1. NbAu (space group P21/m, No. 11): PBEsol density of electronic states g(E) within roughly 0.2 eV on either side of the Fermi level 0.804 states/eV per atom, mean magnitude of the group velocity on the Fermi surface 5.076 10⁵ m/s
2. KNaAl2Si2 (space group P4mm, No. 99): r2SCAN formation energy per atom -0.14 eV per atom
3. W6IrAl (space group Pm-3, No. 200): HSE06 bulk modulus B_0 310 GPa
4. Hf2TaNbSiGe (space group C2/c, No. 15): WC calculated bandgap energy 0.00 eV
5. TiZnAl2 (space group I4/mmm): rSCAN density of electronic states g(E) within roughly 0.2 eV on either side of the Fermi level 0.758 states/eV per atom, mean magnitude of the group velocity on the Fermi surface 4.122 10⁵ m/s
6. MgCoB (space group P4/nmm, No. 129): PBEsol bulk modulus B_0 108 GPa
7. ScBiO2I2 (space group P4mm, No. 99): HSE06+D3(BJ) (remark: doubtful) hole effective mass (harmonic mean over directions) 0.511 m_e
8. Mg2NiN2 (space group Fmmm, No. 69): LDA magnetic moment 0.00 μB/atom
9. YLaRu2Sn2 (space group P4mm): r2SCAN bulk resistivity × MFP, c direction 32.26 10⁻¹⁶ Ω m²
10. AsPO4 (space group Cmcm): MACE-MPA-0 (machine-learned potential) (remark: doubtful: it relaxed to a cell whose proportions differ from the given one's by over 8%) average volume per atom 16.5 A^3/atom; vs observed: AsPO4 (Pnma): volume 12.71 Å³/atom (diffraction)
11. Na2ZrCl6 (space group R-3, No. 148): r2SCAN+D3(BJ) lowest q = 0 optical phonon frequency ν_opt (minus sign if imaginary) 43.29 cm^-1
12. In2BiSbS6 (space group Pmn21, No. 31): evGW@r2SCAN calculated minimum vertical band gap 2.697 eV
13. Ca2MgSe3 (space group Cc): rMS-RPBEl (remark: doubtful: it includes the strain energy of another functional's geometry) formation energy referenced to the F-43m phases of MgSe and CaSe 17.15 meV atom⁻¹
14. SiO2 (space group Pna21, No. 33): LDA formation energy per atom -3.14 eV per atom; vs observed: SiO2 (α quartz, P3121): formation enthalpy -911 kJ/mol (298.15 K)
15. InFeB2O6 (space group R-3, No. 148), -1% uniaxial strain parallel to [11-20]: PBEsol (remark: not the ground state) magnetic moment 0.50 μB/atom
16. Hf2GaSb3 (space group P-4m2, No. 115): LDA lowest q = 0 optical phonon frequency ν_opt (minus sign if imaginary) 79.29 cm^-1
17. Y2PdCuAl4 (space group Amm2): HSE06 lowest q = 0 optical phonon frequency ν_opt (minus sign if imaginary) 108.5 cm^-1
18. Ga2AlBN4 (space group P-42m, No. 111): PBEsol elastic constant C13 167.2 GPa, elastic constant C33 332.7 GPa, elastic constant C44 186.8 GPa, ν (Hill average) 0.243, Vickers hardness (empirical model) 21.17 GPa, aggregate compressional wave velocity V_P 9.038 km/s
19. 3R-TaS2 (space group R3m, No. 160), under biaxial strain of +2% in the (0001) plane, other dimensions fixed: r2SCAN+D3(BJ) density of electronic states g(E) within roughly 0.2 eV on either side of the Fermi level 0.806 states/eV per atom, mean magnitude of the group velocity on the Fermi surface 2.479 10⁵ m/s, ΔE vs. the undeformed cell 13.21 meV atom⁻¹, avg. in-plane stress (+ = tension) 5.232 GPa
20. Al5P2As2Bi (space group R3m, No. 160): GFN1-xTB (tight binding) average volume per atom 24.1 A^3/atom
21. WRuCoNi (space group Pmmm): PBEsol+DMFT maximum dynamically screened moment of a d shell in the paramagnetic state 0.419 Bohr magnetons, maximum short-time (τ = 0) d-shell moment 1.505 Bohr magnetons, effective mass enhancement 1.572
22. Mg3BN3 (space group P4/mmm, No. 123), under uniaxial strain of +2% in the [001] direction, other dimensions fixed: r2SCAN lowest q = 0 optical phonon frequency ν_opt (minus sign if imaginary) 153.6 cm^-1
23. V3SnO8 (space group Immm, No. 71): MACE-MPA-0 (machine-learned potential) average volume per atom 10.9 A^3/atom
24. MnCo3B2 (space group Fmm2): r2SCAN+rVV10 (remark: doubtful: the cell and its end members may not have kept one structure) formation energy referenced to the I4/mcm phases of Mn2B and Co2B -91.65 meV atom⁻¹
25. LaTiO (space group P4/nmm, No. 129): rVV10 calculated bandgap energy 0.00 eV
26. Ga2AlN2P (space group P3m1, No. 156): revTPSS density of electronic states g(E) within roughly 0.4 eV on either side of the Fermi level 0.064 states/eV per atom
27. Ge2Si3C2 (space group R3m): MACE-MPA-0 (machine-learned potential) average volume per atom 15.0 A^3/atom
28. Pd5In (space group R32, No. 155): HSE06 (remark: without LO-TO splitting) highest-frequency Γ mode without LO–TO splitting 202 cm^-1
29. Ti2S (space group P-3m1, No. 164), lattice fixed to that of Hf2S: HSE06 density of electronic states g(E) within roughly 0.2 eV on either side of the Fermi level 0.368 states/eV per atom, mean magnitude of the group velocity on the Fermi surface 3.091 10⁵ m/s
30. Rh3Sn (space group Pm-3m, No. 221): PBEsol lowest q = 0 optical phonon frequency ν_opt (minus sign if imaginary) 124.6 cm^-1, electron-phonon coupling constant λ 0.555, electron mean free path λ (300 K) 3.808 nm
31. PbB2HfSe6 (space group R-3, No. 148): PBEsol (remark: without LO-TO splitting) highest-frequency Γ mode without LO–TO splitting 713 cm^-1
32. GaBrI2 (space group C2/m), at 3 GPa: HISS+SOC calculated bandgap energy 3.37 eV